## MgHfH4 [R-3m]
GGA-PBEsol results
square-wire resistivity ρ (w = 8 nm, T = 300 K): 21.8 uOhm cm

## sodium hexafluorophosphate [#1]
r2SCAN+rVV10 results
ΔE vs. competing phases: 28 meV per atom

## ScRbAs2O7 [#14]
r²SCAN results
remark: without LO-TO splitting
ω_max(Γ): 997 1/cm

## δ′-LiAl3 [Pm-3m]
GGA-PBEsol results
fully quasi-harmonic average linear thermal expansivity at 300 K using the PBEsol functional: 20.5 ppm/K
fraction of the positive thermal expansion canceled by negative-Grüneisen modes at 300 K (PBEsol): 0.0 %
PBEsol product Bα_L² of the 0 K bulk modulus and the squared mean linear expansivity at 300 K: 22.9 J/(m³ K²)

## SnPbAuBa [#63]
GGA-PBEsol results
calculated band gap: 0.00 eV

## T′-phase samarium cuprate
r²SCAN results
calculated density: 7.75 g cm⁻³
ΔE vs. competing phases: -17 meV per atom

## Ir3RuSr2 [#166]
r²SCAN results
formation energy from the elements: -0.18 eV atom⁻¹

## NbBiSr2O6 [#14]
DD-r2SCANH with spin-orbit coupling results
calculated band gap: 3.10 eV

## ZnBa [#221]
r²SCAN results
calculated band gap: 0.00 eV

## ThTeSeI2 [#12]
vdW-DF3-opt2 results
calculated density: 6.15 g cm⁻³
ΔE vs. competing phases: 78 meV per atom

## DySbOSe2 [#31]
r2SCAN, an upper bound results
stabilisation energy of the polar phase relative to the non-polar reference: 4.3 meV per atom

## antimony sulfoiodide [#216]
r2SCAN+rVV10 results
volume: 34.7 A^3/atom
experiment: SbSI (Pnma): volume 29.49 Å³/atom (diffraction)

## BaPb3S4 [I4/mmm]
HSE results
calculated band gap: 1.38 eV

## BiScO4 [I41md]
r²SCAN results
net spin moment: 0.00 μ_B/atom

## SrSb3 [#225]
GGA-PBEsol results
formation energy from the elements: -0.25 eV atom⁻¹

## MnCuCsTe2 [#119]
r2SCAN+rVV10 results
formation energy from the elements: -0.76 eV atom⁻¹

## TlLiO2 [#166]
r²SCAN results
electronic part of the relative permittivity (εel): 5.01
lowest optical phonon frequency: 21 1/cm
maximum zone-center phonon frequency with LO-TO splitting: 508 1/cm
vibrational frequency of lithium moving in phase with its own copies: 245 1/cm

## Ac3ScO6 [P21/c]
r²SCAN results
static dielectric constant κ: 36.8

## Hg3AgY2 [#25]
r2SCAN+rVV10 results
formation energy from the elements: -0.49 eV atom⁻¹

## Ga6S7 [P3m1]
r²SCAN results
volume: 22.0 A^3/atom

## MoCrLi2O4 [#74]
r2SCAN+U results
volume: 9.5 A^3/atom

## shcherbinaite (vanadium pentoxide)
r2SCAN+rVV10 results
remark: without LO-TO splitting
ω_max(Γ): 1036 1/cm
experiment: highest zone-centre phonon 992 cm⁻¹ (Raman spectroscopy)

## Tl2CdSe2 [I-42d]
r2SCAN+rVV10 results
calculated density: 7.60 g cm⁻³
ΔE vs. competing phases: 70 meV per atom
cohesive energy Ec: 2.76 eV atom⁻¹

## cotunnite-type lead bromide [#62]
HSE06+D3 results
net spin moment: 0.00 μ_B/atom